Computed values

Compound; Symmetry; Case; Functional; Remark; Result; observed
MoS2; #186; -; r2SCAN+D3(BJ); -; density of states within about 0.2 eV of the Fermi level 0.389 states/eV per atom; -
Co5B2; #15; -; HSE12s; doubtful: the cell isn't fully relaxed; "density of states within about 0.4 eV of the Fermi level 0.217 states/eV per atom; spin polarisation near the Fermi level -9.81 %; largest spin moment on one atom 2.021 μB"; -
Ta2Au3; I4/mmm; +2% uniaxial strain along [100]; DFT (r2SCAN); doubtful; energy relative to the unstrained cell 4.771 meV/atom; -
thiogallate-type Al2CdSe4; -; +1.6% biaxial strain in the (001) plane, other dimensions held; SevenNet-0+D3(BJ) (machine-learned potential); -; "energy relative to the unstrained cell 2.920 meV/atom; mean in-plane stress, positive in tension 1.112 GPa"; -
AgPd2Mn; #123; at 16 GPa; HSEsol; -; theoretical band gap 0.00 eV; -
SnNi3Pt4; #139; spins ferromagnetic; DFT (r2SCAN); -; "density of states within about 0.4 eV of the Fermi level 0.829 states/eV per atom; spin polarisation near the Fermi level -59.00 %; largest spin moment on one atom 0.955 μB"; -
PtMn3; #221; -; DFT (PBEsol); not the ground state; volume 11.7 Å³/atom; -
ZnTe; P6422; at 4 GPa; SevenNet-l3i5 (machine-learned potential); -; volume 24.9 Å³/atom; ZnTe (F-43m) at ambient pressure: volume 28.08 Å³/atom (diffraction)
SiO2; P21; +4.5% shear strain between [100] and [010]; non-SCC DFTB (tight binding); -; "energy relative to the unstrained cell 2.408 meV/atom; shear stress 1.233 GPa"; -
Zn6HgCdTe8; #8; -; DFT (PBEsol); -; energy of formation -0.34 eV/atom; -
C2CdN2; P42/mnm; -; HSE06+BSE; -; "binding energy of the lowest direct exciton 1.153 eV; refractive index at 589 nm with excitons 1.721"; -
Sn2InAg6; #12; -; AM05; -; density of states within about 0.2 eV of the Fermi level 0.341 states/eV per atom; -
YCoAl4; Cmcm; -; DFT (r2SCAN); doubtful: it includes the strain energy of another functional's geometry; energy of formation -0.51 eV/atom; -
Pt5Pd3Fe; #44; spins alternating (001) planes; hybrid DFT (HSE06); -; volume 14.8 Å³/atom; -
NaSr2Fe2N3; C2/c; -4.5% uniaxial strain along [100]; DFT (r2SCAN); -; "longest distance from Fe to its first shell of neighbours 1.928 Å; mean transverse strain 1.529 %"; -
La2Mg; #139; at 4.5 GPa; BEEF-vdW; -; theoretical band gap 0.00 eV; -
Sr5Se4Te; #87; -; PET-OMat-S (machine-learned potential); -; "elastic constant C44 19.67 GPa; Poisson's ratio (Hill average) 0.238; longitudinal speed of sound in a polycrystal 4.042 km/s; transverse speed of sound in a polycrystal 2.369 km/s; elastic Debye temperature 244.7 K"; -
Sn4CdPbS6; #10; at 8 GPa; DFT (PBEsol); -; volume 21.1 Å³/atom; -
SnLi2O3; #36; -; mBJ; -; hole mass (harmonic mean over directions) 2.027 m_e; -
SnHgAu2S2Te2; #42; -; r2SCAN+D3(BJ); -; density of states within about 0.2 eV of the Fermi level 0.080 states/eV per atom; -
CaNiSi2; P63/mmc; +1% uniaxial strain along [0001]; DFT (r2SCAN); -; volume 17.3 Å³/atom; -
MgAlInHfO6; R3; -; BLYP; -; mean electron mass 0.42 m_e; -
COS; #160; -; r2SCAN+rVV10; -; theoretical smallest direct gap 5.136 eV; -
CaAg2S2; P-3m1; -; evGW@r2SCAN; -; "onset of strong absorption (10 per μm) 3.610 eV; reflectance at 589 nm 20.62 %; refractive index at 589 nm 2.663; extinction coefficient at 589 nm 0.019; refractive index at 193 nm 2.626; extinction coefficient at 193 nm 1.520"; -
scheelite-type LaAsO4; -; on the lattice of LaSbO4; hybrid DFT (HSE06); -; theoretical band gap 5.84 eV; -
VC; P-6m2; -; hybrid DFT (HSE06); -; volume 9.1 Å³/atom; VC (Fm-3m): volume 9.14 Å³/atom (diffraction)
Sc4Ag4Te7Se; R3m; -; DFT (PBEsol); -; "density 6.475 g/cm³; mean distance to the nearest neighbour 2.832 Å; lattice constant a 8.125 Å; lattice constant c 21.31 Å; mean distance from the Ag site to its 6 nearest neighbours 3.011 Å"; -
Mo3Ti4Nb2; #164; -; DFT-LDA; -; density of states within about 0.2 eV of the Fermi level 1.496 states/eV per atom; -
Cu2GaAlS4; I-4; +3% uniaxial strain along [110]; DFT (r2SCAN); -; "hole mass (harmonic mean over directions) 0.696 m_e; energy relative to the unstrained cell 5.028 meV/atom; uniaxial stress, positive in tension 2.979 GPa"; -
Ga2Ni4CdMg; #65; -; hybrid DFT (HSE06); doubtful: it includes the strain energy of another functional's geometry; energy of formation -0.26 eV/atom; -
C6H4ClNO2; P1; at 2 GPa; HSE06+D3(BJ); without LO-TO splitting; top optical phonon 3264 cm-1; -
AcLi2NaP2; #164; -; HSE12; -; theoretical band gap 1.68 eV; -